| crystal | symmetry | system | functional | remark | result | measured |
|---|---|---|---|---|---|---|
| monoclinic HfO₂ | - | neutral O vacancy (4-fold site), 24-atom cell, O-rich growth conditions | AM05 | doubtful: it includes the strain energy of another functional's geometry | defect formation enthalpy ΔHf 6.49 eV | - |
| trigonal Al2 Ga1 In3 N6 | P3m1 | neutral antisite Al on the In sublattice (site 3 of 3), 36-atom supercell, elemental reference states | SevenNet-0 (machine-learned potential) | - | defect formation enthalpy ΔHf -3.20 eV | - |
| trigonal Ga2 Se1 Te1 | P3m1 | freestanding sheet, layer count 1 | r²SCAN+D3(BJ) | doubtful | CBM depth below vacuum 4.03 eV | - |
| orthorhombic Si4 Ti1 W1 | F222 | neutral W vacancy, 36-atom supercell, elemental reference states | LAK | doubtful: it includes the strain energy of another functional's geometry | defect formation enthalpy ΔHf 2.90 eV | - |
| monoclinic Cd1 Se2 Zn1(010) surface | Cm | thickness t = 6.2 Å | DFT (PBEsol) | - | VBM depth below vacuum 5.82 eV | - |
| monoclinic In1 S2 Se2 Ta1 | Pm | - | DFT-LDA | - | calculated occupied-unoccupied gap 0.037 eV | - |
| RbH2PO4 | P21/m | - | DFT (PBE) | - | volume per atom 14.1 A^3/atom | volume 13.58 Å³/atom (diffraction) |
| anti-NiAs-type NbN | - | - | DFT-LDA | - | N(E) within ~0.2 eV of EF 0.213 states/eV per atom; mean carrier speed at the Fermi energy 4.510 10⁵ m/s | - |